Simulation summary

We ran GGA-PBE on A15 trichromium silicide and found that its length of lattice vector a is 4.516 Å, its ρ is 6.638 g/cm3, its ⟨dNN⟩ is 2.325 Å, its shortest Cr nearest-neighbour distance is 2.258 Å and its distance from chromium to the furthest atom in its first coordination sphere is 2.765 Å. Experimentally, it has a = 4.558 Å (cubic) and a density of 6.52 g/cm³ (A15, pycnometric).

We ran RPBE on CdZnSeTe in No. 156 and found that its calculated VBM–CBM gap is 0.79 eV.

We ran r2SCAN+D3(BJ) on ZnSnO2 (zinc tin oxide) in No. 11 and found that its average volume per atom is 14.7 Å³/atom.

We ran rev-vdW-DF2 on iron thiophosphate in No. 12 (under biaxial strain of +2.4% in the (001) plane) (remark: not the ground state) and found that its largest on-site spin moment is 3.154 Bohr magnetons, its strain energy is 9.679 meV atom⁻¹ and its mean in-plane stress σ∥ (positive = tensile) is 3.454 GPa. In experiments on unstrained FePS3 (monoclinic layered, C2/m), the ordered moment is 4.52 μB (single crystal, for Fe, 2 K, single-crystal neutron diffraction).

When BaVF5 in Pmma is calculated with r²SCAN, the total magnetic moment per atom is 0.29 μB per atom.

When PbFCl-type BaFI (-2.25% uniaxial strain parallel to [110]) is calculated with GGA-PBE, the static relative permittivity is 9.0. In the lab, unstrained BaFI (P4/nmm) shows a static permittivity of 8.8.

When ScAl3C3 in P63/mmc is calculated with MS2, the calculated direct gap Eg,dir is 1.718 eV.

We ran GGA-PBEsol on Sn3Si7C2 in P3m1 (at 6 GPa) and found that its average volume per atom is 19.5 Å³/atom.